Simulation summary

ilmenite-type SnZnO3, (0001) face, 9.4 Å thin film
functional: GGA-PBEsol
calculated band gap: 2.06 eV
measured: bulk SnZnO3 (R-3): band gap = 3.7 eV (powder, optical absorption)